YOCl [Pmmn, No. 59]; r²SCAN; volume per atom 22.6 Å³/atom; vs expt.: YOCl (P4/nmm): volume = 16.75 Å³/atom (diffraction)
FeO [Immm, No. 71]; r2SCAN+U (remark: the magnetic order is undecided); net magnetization 0.00 μB per atom
CaPd9Hg2 [I4/mmm, No. 139]; r²SCAN; volume per atom 16.5 Å³/atom
Ba11Sb4Te5 [Cc, No. 9]; r2SCAN+rVV10; shear modulus 17 GPa; Young modulus 43 GPa
alpha-Mg2V2O7 [P21/c]; HSE; volume per atom 11.7 Å³/atom; vs expt.: volume = 11.74 Å³/atom (diffraction)
MnSi2 [P4/mmm], (100) surface; r²SCAN; work function φ 4.17 eV
Ir3GeSi2 [Pnma], (021) surface; r²SCAN; work function φ 4.89 eV
GaVI3 [Cmcm, No. 63]; r2SCAN+rVV10, without spin-orbit coupling, averaged at 300 K, over all directions; avg. mh* 1.94 m0